Simulation summary

potassium copper hydride KCuH3 (I4/mcm, no. 140), (001)-plane biaxial strain: -1.5% by PET-OMAD-S (machine-learned potential) (remark: without LO-TO splitting) -> top optical phonon 1520 cm⁻¹
FeVAs2 (Pmn21) by PBEsol -> net moment 0.60 μB per atom
ordered Cd0.25Zn0.75S (P3m1, no. 156) by TPSS -> hole mass (harmonic mean over directions) 0.521 m_e
Bi3SbS6 (R3m) by LDA -> lowest optical phonon at the zone centre (negative if imaginary) 23.87 cm⁻¹
LiCoSc2 intermetallic (Fm-3m, no. 225), constrained to the LiRhSc2 lattice by PBEsol -> net moment 0.00 μB per atom
MnBi2Te4, sheet by PBEsol -> lowest optical phonon at the zone centre (negative if imaginary) 26.33 cm⁻¹
InN (F-43m), +1% uniaxial strain along [111] by HSEsol -> calculated smallest direct gap 0.302 eV [experiment: unstrained InN (zincblende, F-43m): band gap 0.61 eV (direct)]
rock-salt SrTe (Fm-3m) by GW (G0W0 from PBE) -> calculated smallest direct gap 3.662 eV [experiment: smallest direct gap 3.6 eV (optical spectroscopy)]
AsHgI2N (Amm2, no. 38) by rev-vdW-DF2 -> lattice constant a 4.026 Å, lattice constant c 7.268 Å, density 5.565 g/cm³, mean distance to the nearest neighbour 2.307 Å, shortest distance from Hg to its first shell of neighbours 2.163 Å, longest distance from Hg to its first shell of neighbours 2.163 Å
ClSbTa (P3m1, no. 156) by PBE+D3(BJ) -> density of states within about 0.2 eV of the Fermi level 0.427 states/eV per atom, mean Fermi velocity 5.299 10⁵ m/s
copper monoxide (CuO) (P42/mmc, no. 131) by r2SCAN -> density of states within about 0.2 eV of the Fermi level 0.552 states/eV per atom, mean Fermi velocity 2.973 10⁵ m/s, shear modulus (Hill average) 22.52 GPa, Young's modulus (Hill average) 64.62 GPa, elastic constant C11 226.4 GPa, elastic constant C12 88.15 GPa [experiment: CuO (C2/c): shear modulus 47 GPa (polycrystal, measured elastic data extrapolated to full density), Young's modulus 125 GPa (polycrystal, measured elastic data extrapolated to full density)]
B2NAs (P3m1), at 2 GPa by rev-vdW-DF2 -> lattice constant a 2.736 Å, lattice constant c 19.54 Å, density 4.345 g/cm³, mean distance to the nearest neighbour 1.775 Å
CoCu4 intermetallic (R-3m, no. 166) by AM05 -> net moment 0.31 μB per atom
potassium scandium zirconium oxide KScZr2O6 (Amm2, no. 38) by HSE03 -> calculated smallest direct gap 5.230 eV
W4S3Se4Te (Cm) by r2SCAN+rVV10 (remark: doubtful: it includes the strain energy of another functional's geometry) -> energy of formation -0.65 eV per atom
anhydrite (anhydrous calcium sulfate), (100)-plane biaxial strain: +1% by revPBE -> mean electron mass 0.54 electron masses